1. MgTa2Se6 (magnesium tantalum selenide) (space group Imm2): GGA-PBEsol V/N 24 Å³/atom
2. LiAg3O2 (lithium silver oxide) (space group Pn-3m): GGA-PBEsol (remark: doubtful: the cell and its end members may not have kept one structure) alloy formation enthalpy from the Fm-3m parent compounds Li2O and Ag2O 109.9 meV per atom
3. intermetallic CaZr2Pt2 (space group I4/mmm): PET-OMAD-S (machine-learned potential) V/N 23 Å³/atom
4. Na5CuSb2 (space group R-3m): r²SCAN me* 0.49 mₑ
5. Sc2As2STe5 (space group R3m): rVV10 hole effective mass (harmonic mean over directions) 0.282 mₑ
6. AgPbBr3 (space group Pm), +1.2% biaxial strain in the (001) plane: r²SCAN calculated energy gap 2.6 eV
7. RbAuF6 (rubidium gold fluoride) (space group R-3m), lattice fixed to that of CsAuF6: r²SCAN calculated Eg^dir 2.885 eV
8. cubic Ba2BiTaO6: HSE calculated Eg^dir 3.707 eV [measured: Ba2BiTaO6 (R-3): band gap 3.2 eV (film, 40 nm, optical absorption)]
9. Ti2NbC2 (titanium niobium carbide) (space group C2/c): PET-OMat-S (machine-learned potential) G_VRH 110.2 GPa, aggregate Young's modulus Y (VRH) 271.9 GPa, polycrystalline Poisson's ratio ν (Hill average) 0.234, polycrystalline longitudinal elastic wave velocity vl 7.545 km s⁻¹, transverse acoustic velocity vT in polycrystalline form 4.445 km s⁻¹, Debye temperature derived from elastic moduli 629.1 K
10. O4 Si1 Sn1 (space group Cmmm), (010)-plane biaxial strain: +1%: r²SCAN longest Si–neighbour distance in the first coordination sphere 1.874 angstrom, strain perpendicular to the (010) plane -0.219 %
11. H1 I1 S1 Ti1 (space group R3m): HSE06+D3 (remark: without LO-TO splitting) highest Γ-point phonon frequency 1016 cm-1
12. MgCuZn2 (space group Cmmm): GGA-PBEsol (remark: doubtful: it relaxed to a cell whose proportions differ from the given one's by over 8%) density of electronic states g(E) within roughly 0.2 eV on either side of the Fermi level 0.310 states/eV per atom, average Fermi velocity 10.96 10⁵ m/s, directionally averaged bare plasma frequency 9.036 eV, free-carrier plasma energy in the ab plane 9.270 eV, c-axis unscreened plasma energy 8.550 eV, direction-averaged resistivity scaling figure of merit (ρ0λ) 7.467 10⁻¹⁶ Ω m²
13. Ir2InGe (iridium indium germanide) (space group P4/mmm): r²SCAN density of electronic states g(E) within roughly 0.2 eV on either side of the Fermi level 0.248 states/eV per atom, average Fermi velocity 7.941 10⁵ m/s
14. Lu1 S1 Te3 Tl2 Y1 (space group Pm): WC ΔEf -1.2 eV/atom
15. intermetallic LaSn2 (space group Fd-3m): r²SCAN calculated energy gap 0.0 eV
16. tungstenite (WS2) (space group P63/mmc), at p = 4.5 GPa: r2SCAN+rVV10 V/N 17 Å³/atom [measured: WS2 (P63/mmc) at ambient pressure: volume 17.68 Å³/atom (diffraction)]
17. Sr2Bi2O2Te3 (space group C2/m): GGA-PBEsol me* 0.34 mₑ
18. Sr2AlTaO6 (strontium aluminum tantalum oxide) (space group I4/m), lattice fixed to that of Sr2AlBiO6: SCAN0 (remark: doubtful) calculated Eg^dir 6.179 eV
19. Na2ZnSnSeTe3 (space group Cm): r²SCAN (remark: without LO-TO splitting) highest Γ-point phonon frequency 216 cm-1
20. intermetallic BaGa (space group Imma): rev-vdW-DF2 density of electronic states g(E) within roughly 0.2 eV on either side of the Fermi level 0.697 states/eV per atom, average Fermi velocity 4.218 10⁵ m/s
21. intermetallic FePtNi10 (space group C2/m), under uniaxial strain of -2.4% in the [010] direction, other dimensions fixed: SevenNet-0 (machine-learned potential) (remark: without LO-TO splitting) highest Γ-point phonon frequency 310 cm-1
22. HfSi (hafnium silicide) (space group Cmcm), lattice fixed to that of TiSi: r²SCAN mean distance to the closest neighbouring atom 2.444 angstrom, Hf-site bond length averaged over the 7 nearest neighbours 2.633 angstrom
23. La2GaSi (space group Pmc21): HSEsol+SOC density of electronic states g(E) within roughly 0.2 eV on either side of the Fermi level 0.720 states/eV per atom
24. CaAg4P2 (calcium silver phosphide) (space group Cmmm), (001)-plane biaxial strain: +1.6%: r2SCAN+D3(BJ)-ATM V/N 18 Å³/atom
25. intermetallic Cu2AgZn (space group P4/mmm): PET-OMat-S (machine-learned potential) elastic tensor component C44 63.33 GPa, polycrystalline Poisson's ratio ν (Hill average) 0.389, polycrystalline longitudinal elastic wave velocity vl 4.050 km s⁻¹, transverse acoustic velocity vT in polycrystalline form 1.728 km s⁻¹, Debye temperature derived from elastic moduli 241.9 K
26. BaSrSn2Se6 (barium strontium tin selenide) (space group Amm2): MACE-MPA-0 (machine-learned potential) V/N 28 Å³/atom
27. Ge1 Si2 (space group Imma), [010] axis strained uniaxially by +0.5%: r²SCAN lowest ω_opt(Γ) (< 0 if imaginary) 110.2 cm-1, average lattice thermal conductivity at room temperature 58.64 W/m·K, mean κ_lat of the monoisotopic crystal at room temperature 66.40 W/m·K
28. Sr3LaY3O9 (space group R3): MACE-MPA-0+D3(BJ) (machine-learned potential) bulk modulus B 107 GPa
29. Bi5SbO8S (space group P1): optPBE-vdW ΔEf -1.3 eV/atom
30. ZrO2 (space group P42/nmc), -2% uniaxial strain along [001]: MS-B86bl E(ε) − E(0) 4.019 meV per atom, uniaxial stress σ (positive in tension) -5.225 GPa
31. Ni4GeSi (space group P4mm): r2SCAN+rVV10 V/N 12 Å³/atom
32. La2 O1 S2 (space group Ibam): MACE-MPA-0 (machine-learned potential) V/N 22 Å³/atom